First-principles data

GGA-PBEsol predicts that Mg4NiRh (Cmmm) (-1% biaxial strain in the (010) plane) has a cell volume per atom of 17 Å³ per atom.

GGA-PBEsol predicts that IrRhZnSi (F-43m) (remark: without LO-TO splitting) has a top zone-centre optical mode of 260 cm^-1.

HSEsol predicts that MnFe2Ni (P4/mmm) (at 2.5 GPa) has a minimum optical phonon frequency ω_min at the Γ point (imaginary modes negative) of 180.0 cm^-1.

GGA-PBEsol gives CsKS (F-43m) a ΔHf of -1.0 eV/atom.

DD-r2SCANH+SOC gives KNa4Br5 (R-3m) (on the lattice of KNa4Cl5) a calculated min. direct gap of 7.490 eV.

HSE03 gives Ta4Cr (R-3m) a calculated VBM–CBM gap of 0.0 eV.

PBEsol0 gives BeSe (P42/mnm) a calculated VBM–CBM gap of 4.3 eV. Experiment gives BeSe (F-43m) a band gap of 4.2 eV.

MACE-MPA-0 (machine-learned potential) gives TaRhCo (P63/mmc) (remark: without LO-TO splitting) a top zone-centre optical mode of 234 cm^-1.

MACE-MPA-0+D3(BJ) (machine-learned potential) predicts that LiFeO3 (R-3) has a cell volume per atom of 10 Å³ per atom.

r²SCAN gives K2InH5 (P4/mmm) a direction-averaged hole mass mh (harmonic mean) of 0.765 m_0.

GFN1-xTB (tight binding) predicts that cubic InN has a cell volume per atom of 17 Å³ per atom. Experiment gives InN (P63mc) a volume of 15.39 Å³/atom (diffraction).

MACE-MPA-0 (machine-learned potential) predicts that Fe2CoMn2Ni (P4mm) has a shear modulus (VRH average) of 103.9 GPa, a Young's modulus E in the Hill approximation of 257.6 GPa, a C11 of 321.9 GPa, a C12 of 43.99 GPa, a C13 of 119.5 GPa and a C33 of 277.2 GPa.